We ran a Pourbaix diagram (r2SCAN+U, with tabulated energies of ions and oxides) on NiFe5O8 (R-3m, No. 166) (pH: 13) and found that its Gibbs free energy relative to the stable Pourbaix phases at 1.23 V and pH 13 is 0.09 eV/atom, its fraction of atoms, not counting oxygen and hydrogen, that pass into solution or the gas phase at pH 13 and a potential of 1.23 V is 0.0 % and its V(O-containing solid products)/V(parent) at pH 13, E = 1.23 V is 1.0. We ran a Pourbaix diagram (r2SCAN, with tabulated energies of ions and oxides) on Mg2Ge3O6(OH)4 (P1, No. 1) (pH: 13) and found that its Gibbs free energy relative to the stable Pourbaix phases at 1.23 V and pH 13 is 0.04 eV/atom, its fraction of atoms, not counting oxygen and hydrogen, that pass into solution or the gas phase at pH 13 and a potential of 1.23 V is 33 % and its V(O-containing solid products)/V(parent) at pH 13, E = 1.23 V is 0.8. We ran a Pourbaix diagram (r2SCAN+U, with tabulated energies of ions and oxides) on Mn2O3(OH) (P21/m, No. 11) (pH: 13) and found that its Gibbs free energy relative to the stable Pourbaix phases at 1.23 V and pH 13 is 0.03 eV/atom, its fraction of atoms, not counting oxygen and hydrogen, that pass into solution or the gas phase at pH 13 and a potential of 1.23 V is 0.0 % and its V(O-containing solid products)/V(parent) at pH 13, E = 1.23 V is 0.9.